DFT results

According to r2SCAN meta-GGA, TiTa2Ru3 (P4/mmm) has a magnetic moment of 0.00 Bohr magnetons per atom.
At the HSE06 hybrid DFT level, francisite-type YCu$_{3}$O$_{2}$(SeO$_{3}$)$_{2}$Cl shows a maximum absolute local magnetic moment on Cu (atomic-sphere integration) of 0.74 μB and a maximum absolute local magnetic moment on O (atomic-sphere integration) of 0.20 μB.
At the r2SCAN meta-GGA level, Co$_{4}$PtIn$_{5}$ (P4/mmm) shows a ħω_p of 3.05 eV, a Fermi velocity v$_{F}$ (rms) of 3.59 ×10⁵ m/s, a λ × ρ$_{0}$ of 21.2 ×10⁻¹⁶ Ω m², a smallest principal plasma frequency of 2.44 eV, a largest principal value of ω$_{p}$ of 3.31 eV and an electrical resistivity times electron mean free path (ρ·λ) for transport along the best axis of 17.9 ×10⁻¹⁶ Ω m².
According to r2SCAN meta-GGA, PbCuF6 (P-1) has a single-crystal elastic constant C44 of 30.6 GPa, a single-crystal elastic constant C55 of 40.7 GPa, a single-crystal elastic constant C66 of 23.9 GPa, a single-crystal elastic constant C14 of 15.4 GPa, a single-crystal elastic constant C15 of 5.8 GPa and a single-crystal elastic constant C16 of 4.9 GPa.
According to HSE06 hybrid DFT, LiAg(NO$_{3}$)$_{2}$ (C2/c) has a calculated band gap of 3.56 eV.
At the r²SCAN+U level, Ho$_{2}$NiB$_{4}$O$_{10}$ (P2$_{1}$/c) shows a n(O 2p) per atom summed over filled states of 4.9 and an occupied O 2p band center relative to the valence band maximum of -3.53 eV.
At the r2SCAN meta-GGA level, YNiRu$_{2}$C (P4/mmm) shows a CIELAB lightness L* of 76, a CIE a* of 0.00, a colour coordinate b* of 3 and a CIELAB chroma C* of 3.
At the r²SCAN+rVV10 level, C$_{7}$H$_{4}$N$_{2}$O$_{2}$Se (P2$_{1}$) shows a volume per atom of 11.6 Å³ per atom. In experiments on it, the volume is 12.51 Å³/atom (273 K, diffraction).
According to r2SCAN meta-GGA, Hf$_{4}$NiZn$_{3}$ (P4/mmm) has a mean Bader charge on hafnium atoms of 1.15 e, a mean Bader charge on nickel atoms of -1.38 e and a mean Bader charge on zinc atoms of -1.08 e.
At the r2SCAN meta-GGA level, La$_{4}$Pd$_{2}$Cu$_{5}$ (P2/m) shows a ρλ product along the least favorable axis of 23.0 ×10⁻¹⁶ Ω m².
At the r²SCAN+U level, Cd$_{2}$MnNpO$_{6}$ (R$\bar{3}$) shows a local magnetic moment on Mn of 4.10 μB, a local magnetic moment on Np of 1.33 μB and a local magnetic moment on O of -0.04 μB.
According to r²SCAN + SOC, Rb$_{2}$Ag$_{2}$HfTe$_{4}$ (C222) has a VB spin splitting of 10 meV, a spin-splitting parameter α of the valence band of 0.18 eV Å, a conduction-band spin splitting of 6 meV and a spin-splitting coefficient α for conduction electrons of 0.21 eV Å.
At the r2SCAN meta-GGA level, La$_{2}$PdAl (R3m) shows an E$_{f}$ of -0.56 eV/atom.
At the r2SCAN meta-GGA level, BaCaZn$_{2}$Ge$_{2}$ (P$\bar{3}$m1) shows a magnitude of C$_{Q}$(Ca) of 0.075 MHz, a max. NQR freq. (Ca) of 0.016 MHz, a Zn-site V$_{zz}$ of 10.8 ×10²¹ V/m², a η$_{Q}$(Zn) of 0.00, a magnitude of C$_{Q}$(Zn) of 31.9 MHz and a max. NQR freq. (Zn) of 9.57 MHz.
At the r2SCAN meta-GGA level, YMg$_{2}$Au$_{8}$ (C2/m) shows an Y-site V$_{zz}$ of -1.08 ×10²¹ V/m², a η$_{Q}$(Y) of 0.84, a Mg-site V$_{zz}$ of 0.53 ×10²¹ V/m², a η$_{Q}$(Mg) of 0.45, a magnitude of C$_{Q}$(Mg) of 2.53 MHz and a max. NQR freq. (Mg) of 0.733 MHz.
According to r2SCAN meta-GGA, NaLiCeS3 (P21/m) has an E$_{f}$ of -1.75 eV/atom.